[r²SCAN] antiperovskite Sc3InN (space group Pm-3m), uniaxial [001] strain of +1.5%: volume = 17.9 Å³ per atom [observed: unstrained Sc3InN (Pm-3m): volume 17.60 Å³/atom (diffraction)]
[MS-B86bl] TaNbO5 (space group P4/nmm): volume = 14.6 Å³ per atom
[r²SCAN] CdAg5Zn2 (space group I4/mmm): volume = 16.9 Å³ per atom
[DFT-LDA] MgTiHgGa (space group Pmmm): volume = 16.8 Å³ per atom